{"formula": "tetragonal BeFeNi2", "sg": "#123", "case": "+2.25% biaxial strain in the (001) plane", "xc": "DFT-PBEsol", "density of states within about 0.2 eV of the Fermi level [states/eV per atom]": 0.575, "spin polarisation near the Fermi level [%]": -23.79, "largest spin moment on one atom [μB]": 2.671}
{"formula": "tetragonal Au2Ga5", "sg": "#139", "case": "at 8 GPa", "xc": "DFT-PBE", "density of states within about 0.2 eV of the Fermi level [states/eV per atom]": 0.339}
{"formula": "wurtzite CdS", "case": "+2% biaxial strain in the (0001) plane", "xc": "DFT (LDA)", "energy relative to the unstrained cell [meV/atom]": 6.175, "mean in-plane stress, positive in tension [GPa]": 2.071}
{"formula": "Zr3Si3N8", "sg": "R-3m", "xc": "DFT-PBEsol", "computed smallest direct gap [eV]": 1.476}
{"formula": "wurtzite ZnSe", "sg": "#186", "case": "+1% uniaxial strain along [0001], other dimensions held", "xc": "PW91", "computed band gap [eV]": 1.3, "expt.": "unstrained ZnSe (wurtzite, P63mc): band gap = 2.8 eV"}
{"formula": "cubic CuRh2O4", "sg": "#227", "case": "at 3 GPa", "xc": "PW91+U", "largest spin moment on one atom [μB]": 0.199, "expt.": "CuRh2O4 (tetragonally distorted spinel, I41/amd) at ambient pressure: ordered moment = 0.56 μB (powder, for Cu, 4 K, neutron scattering)"}
{"formula": "GeSSe", "sg": "C2", "case": "C2 order", "xc": "RPBE", "mean electron effective mass [electron masses]": 0.66}
{"formula": "Pd", "sg": "Fm-3m", "xc": "DFT (LDA)", "density of states within about 0.2 eV of the Fermi level [states/eV per atom]": 2.259, "mean Fermi velocity [10⁵ m/s]": 2.773}
{"formula": "hexagonal Nb4VC2N3", "sg": "#187", "case": "-0.75% uniaxial strain along [11-20]", "xc": "DFT-PBEsol", "density of states within about 0.2 eV of the Fermi level [states/eV per atom]": 0.485, "energy relative to the unstrained cell [meV/atom]": 0.887, "uniaxial stress, positive in tension [GPa]": -3.464}
{"formula": "rhombohedral KAsF6", "sg": "#148", "xc": "hybrid DFT (HSE06)", "computed smallest direct gap [eV]": 7.606}
{"formula": "monoclinic Be3MgO4", "sg": "#6", "xc": "DFT-PBE", "remark": "doubtful", "hole mass (harmonic mean over directions) [m_e]": 2.594}
{"formula": "trigonal Hg3SeTe2", "sg": "#156", "case": "on the lattice of Cd3SeTe2", "xc": "Stillinger-Weber (force field)", "shear modulus (Hill average) [GPa]": 15.51, "Young's modulus (Hill average) [GPa]": 41.74, "elastic constant C11 [GPa]": 67.85, "elastic constant C12 [GPa]": 35.05, "elastic constant C13 [GPa]": 32.26, "elastic constant C33 [GPa]": 70.19}
{"formula": "Bi2InGaO6", "sg": "P-6m2", "xc": "rSCAN", "mean electron effective mass [electron masses]": 0.40}
{"formula": "tetragonal CdAlTlTe4", "sg": "#82", "xc": "DFT (r2SCAN)", "hole mass (harmonic mean over directions) [m_e]": 0.248}
{"formula": "NbCo", "sg": "Pm-3m", "xc": "LDA (VWN)", "net magnetic moment [μB per atom]": 0.0}
{"formula": "CdSnO3", "sg": "C2/m", "xc": "mBJ", "remark": "doubtful", "hole mass (harmonic mean over directions) [m_e]": 2.551}